* pyrargyrite (silver orthothioantimonite) (No. 161), at 1 gigapascals: PET-OMat-S (machine-learned potential) atomic volume 22.6 Å^3/atom; vs lab value: Ag3SbS3 (R3c) at ambient pressure: volume 21.91 Å³/atom (diffraction)
* Hf2ZrTiO8 (I-42m), +0.8% uniaxial strain along [100]: GGA-PBE atomic volume 11.2 Å^3/atom
* Nb2RuIrO8 (Cmmm), +3% uniaxial strain along [010]: GGA-PBE atomic volume 11.7 Å^3/atom
* monoclinic Pd$_{3}$Pt$_{2}$NiGe$_{3}$ (No. 6): r²SCAN atomic volume 14.7 Å^3/atom